According to DFT-PBEsol, Na2CO3 (C2/m) (+1% uniaxial strain along [001]) has a wavenumber of the lowest-lying optical phonon at the Brillouin zone centre (negative if imaginary) of -72.84 cm-1, a relative permittivity ε_r (electronic contribution, averaged over directions) of 2.371 and a static refractive index n(0) averaged over directions of 1.540. Experimentally, unstrained Na2CO3 (C2/m) has a refractive index of 1.535 (powder).

According to DFT-r2SCAN, ordered In0.5Ga0.5Se0.25Te0.75 (No. 25) ([001]–[100] shear strain: +1.5%) has a near-Fermi-level density of states (DOS, window half-width ≈ 0.2 eV) of 0.396 states/eV per atom, an energy difference ΔE with respect to the unstrained lattice of 0.384 meV per atom and a shear stress component of 0.319 GPa.

According to DFT-r2SCAN, cubic perovskite CoLaO3 (10 GPa) has an a of 3.739 Å, a calculated density of 7.810 g/cc, a mean nearest-neighbour (NN) spacing of 2.024 Å, a shortest Co nearest-neighbour distance of 1.869 Å, a longest Co–neighbour distance in the first coordination sphere of 1.869 Å and a relative volume change of -5.704 %. Experiment gives CoLaO3 (Pm-3m) at ambient pressure a = 3.82 Å (diffraction). Experiment gives CoLaO3 (R-3c) at ambient pressure a density of 7280 kg/m³ (298 K, from lattice constants).

According to rev-vdW-DF2, atokite (Pd3Sn) (uniaxial strain ε = +0.5% along [111]) (remark: without LO-TO splitting) has an ω_max(Γ) of 200 cm-1.